Simulation summary

crystal & space group & case & functional & remark & result & experiment \\
\hline
Be4I5Br3 & P1 & -1.5% biaxial strain in the (001) plane & r2SCAN+D3(BJ) & - & unit cell dimension a 6.818 Å; b 6.840 Å; unit-cell parameter c 8.428 Å; volumetric mass density 4.007 g/cm³; mean nearest-neighbor separation 2.285 Å; shortest Br–neighbor distance in the first coordination shell 2.191 Å & - \\
ordered Ba0.5Sr0.5TiO3 & No. 123 & ε_[110] = +2%, uniaxial & PBE & - & unit cell dimension a 5.682 Å; unit-cell parameter c 3.964 Å; volumetric mass density 5.408 g/cm³; mean nearest-neighbor separation 2.157 Å; shortest Ti–neighbor distance in the first coordination shell 1.982 Å; longest center-to-vertex distance in the Ti coordination polyhedron 2.035 Å & - \\
TaTiZr2Si8 & No. 3 & - & PBEsol & - & unit cell dimension a 4.881 Å; b 8.729 Å; unit-cell parameter c 4.883 Å; volumetric mass density 5.820 g/cm³; mean nearest-neighbor separation 2.564 Å; lattice parameter β (conventional cell) 119.3 degrees & - \\
HfP2S6 & Fdd2 & -0.5% biaxial strain in the (001) plane & r²SCAN & - & unit cell dimension a 7.932 Å; b 11.37 Å; unit-cell parameter c 21.71 Å; volumetric mass density 2.936 g/cm³; mean nearest-neighbor separation 2.077 Å; shortest S–neighbor distance in the first coordination shell 2.013 Å & - \\
ordered W0.5Mo0.5O3 & No. 74 & - & r²SCAN & - & unit cell dimension a 7.487 Å; b 7.487 Å; unit-cell parameter c 8.038 Å; volumetric mass density 5.540 g/cm³; mean nearest-neighbor separation 1.812 Å; shortest W–neighbor distance in the first coordination shell 1.739 Å & - \\
ordered ZnSi0.5Ge0.5N2 & No. 7 & (001)-plane biaxial strain: +1% & PBEsol & - & unit cell dimension a 5.161 Å; b 5.395 Å; unit-cell parameter c 8.120 Å; volumetric mass density 5.460 g/cm³; mean nearest-neighbor separation 1.837 Å; shortest Zn–neighbor distance in the first coordination shell 2.017 Å & - \\
Cr4GaCuS8 & No. 216 & ε_[111] = -2%, uniaxial & PBE & - & unit cell dimension a 9.944 Å; volumetric mass density 4.040 g/cm³; mean nearest-neighbor separation 2.324 Å; shortest Cr–neighbor distance in the first coordination shell 2.365 Å; longest center-to-vertex distance in the Cr coordination polyhedron 2.439 Å & unstrained Cr4GaCuS8 (cubic breathing pyrochlore (A-site ordered spinel), F-43m): a = 9.907 Å (35 K, powder XRD) \\
FeVO4 & Cmcm & - & r²SCAN & not the ground state & unit cell dimension a 5.627 Å; b 8.252 Å; unit-cell parameter c 6.126 Å; volumetric mass density 3.988 g/cm³; mean nearest-neighbor separation 1.755 Å; shortest V–neighbor distance in the first coordination shell 1.669 Å & a = 5.628, b = 8.272, c = 6.112 Å (on the paper's own axes); FeVO4 (P-1): density 3.68 g/cm³ \\
MnP2FeO6 & No. 146 & (0001)-plane biaxial strain: -1.5% & PBE & - & unit cell dimension a 5.539 Å; unit-cell parameter c 17.22 Å; volumetric mass density 2.926 g/cm³; mean nearest-neighbor separation 1.658 Å; shortest Mn–neighbor distance in the first coordination shell 2.024 Å; longest center-to-vertex distance in the Mn coordination polyhedron 2.024 Å & - \\
ScFeNiSi3 & I4/mmm & - & PBE & - & unit cell dimension a 3.843 Å; unit-cell parameter c 23.45 Å & - \\
Cu3ScSe3 & No. 148 & (0001)-plane biaxial strain: +1.5% & r²SCAN & - & unit cell dimension a 6.920 Å; unit-cell parameter c 19.13 Å; volumetric mass density 5.933 g/cm³; mean nearest-neighbor separation 2.460 Å; shortest Sc–neighbor distance in the first coordination shell 2.745 Å; longest center-to-vertex distance in the Sc coordination polyhedron 2.758 Å & unstrained Cu3ScSe3 (trigonal, Cu2Gd2/3Se2 type): density 6.34 g/cm³ (X-ray) \\
TiSiO4 & No. 65 & (001)-plane biaxial strain: -0.8% & PBE & - & unit cell dimension a 6.245 Å; b 6.309 Å; unit-cell parameter c 2.818 Å; volumetric mass density 4.185 g/cm³; mean nearest-neighbor separation 1.833 Å; shortest Ti–neighbor distance in the first coordination shell 1.927 Å & - \\
ScYSi2O7 & No. 5 & ε_[100] = +2%, uniaxial & PBEsol & - & unit cell dimension a 6.823 Å; b 8.619 Å; unit-cell parameter c 4.658 Å; volumetric mass density 3.737 g/cm³; mean nearest-neighbor separation 1.733 Å; shortest Sc–neighbor distance in the first coordination shell 2.105 Å & - \\
In2AlP2As & P3m1 & at 6 GPa & r²SCAN & - & unit cell dimension a 4.014 Å; unit-cell parameter c 9.888 Å; volumetric mass density 4.735 g/cm³; mean nearest-neighbor separation 2.422 Å; shortest P–neighbor distance in the first coordination shell 2.310 Å; longest center-to-vertex distance in the P coordination polyhedron 2.502 Å & - \\
HfGeO4 & No. 88 & at 5 GPa & r²SCAN & - & unit cell dimension a 4.821 Å; unit-cell parameter c 10.38 Å; volumetric mass density 8.674 g/cm³; mean nearest-neighbor separation 1.824 Å; shortest Hf–neighbor distance in the first coordination shell 2.111 Å; longest center-to-vertex distance in the Hf coordination polyhedron 2.226 Å & HfGeO4 (scheelite, I41/a) at ambient pressure: a = 4.849 Å (X-ray diffraction) \\
CrTaC2 & No. 123 & at 5 GPa & PBEsol & - & unit cell dimension a 3.036 Å; unit-cell parameter c 4.267 Å; volumetric mass density 10.85 g/cm³; mean nearest-neighbor separation 2.134 Å; ⟨d_NN⟩ (Cr site, 6-fold coordination) 2.142 Å & - \\
OsGe & No. 198 & (111)-plane biaxial strain: +0.8% & PBEsol & - & unit cell dimension a 4.901 Å; volumetric mass density 14.83 g/cm³; mean nearest-neighbor separation 2.441 Å; shortest Os–neighbor distance in the first coordination shell 2.429 Å; longest center-to-vertex distance in the Os coordination polyhedron 2.490 Å; (111) out-of-plane strain -0.470 % & - \\
CdGeN2 & P3m1 & - & PBEsol & - & unit cell dimension a 3.279 Å; unit-cell parameter c 5.776 Å; volumetric mass density 6.577 g/cm³; mean nearest-neighbor separation 1.924 Å & - \\
Na6GeS & No. 187 & at 1 GPa & PBEsol & - & unit cell dimension a 5.014 Å; unit-cell parameter c 8.849 Å; volumetric mass density 2.091 g/cm³; mean nearest-neighbor separation 2.886 Å; shortest Na–neighbor distance in the first coordination shell 2.839 Å; longest center-to-vertex distance in the Na coordination polyhedron 3.301 Å & - \\
Cs2K2Fe3O6 & C2/m & - & PBE+U & - & unit cell dimension a 10.30 Å; b 6.448 Å; unit-cell parameter c 8.234 Å; lattice parameter β (conventional cell) 92.00 degrees & - \\
Cd2PI & R3m & - & PBE+D3(BJ) & - & unit cell dimension a 4.370 Å; unit-cell parameter c 22.59 Å; volumetric mass density 5.105 g/cm³; mean nearest-neighbor separation 2.605 Å; shortest Cd–neighbor distance in the first coordination shell 2.453 Å; longest center-to-vertex distance in the Cd coordination polyhedron 2.526 Å & - \\
rutile (TiO2) & - & - & PBEsol & - & unit cell dimension a 4.594 Å; unit-cell parameter c 2.943 Å; volumetric mass density 4.271 g/cm³; mean nearest-neighbor separation 1.944 Å; shortest O–neighbor distance in the first coordination shell 1.944 Å; longest center-to-vertex distance in the O coordination polyhedron 1.977 Å & a = 4.593, c = 2.961 Å (rutile), density 4.25 g/cm³ (rutile, from X-ray cell) \\
CoNiSi4 & P4/mmm & -2.4% biaxial strain in the (001) plane & PBE & - & unit cell dimension a 3.710 Å; unit-cell parameter c 5.553 Å; volumetric mass density 4.997 g/cm³; mean nearest-neighbor separation 2.306 Å; shortest Si–neighbor distance in the first coordination shell 2.300 Å; longest center-to-vertex distance in the Si coordination polyhedron 2.831 Å & - \\
Al2In2Ba & No. 44 & (001)-plane biaxial strain: +2.4% & PBEsol & - & unit cell dimension a 4.837 Å; b 4.850 Å; unit-cell parameter c 11.31 Å; volumetric mass density 5.268 g/cm³; mean nearest-neighbor separation 2.927 Å; shortest Al–neighbor distance in the first coordination shell 2.704 Å & - \\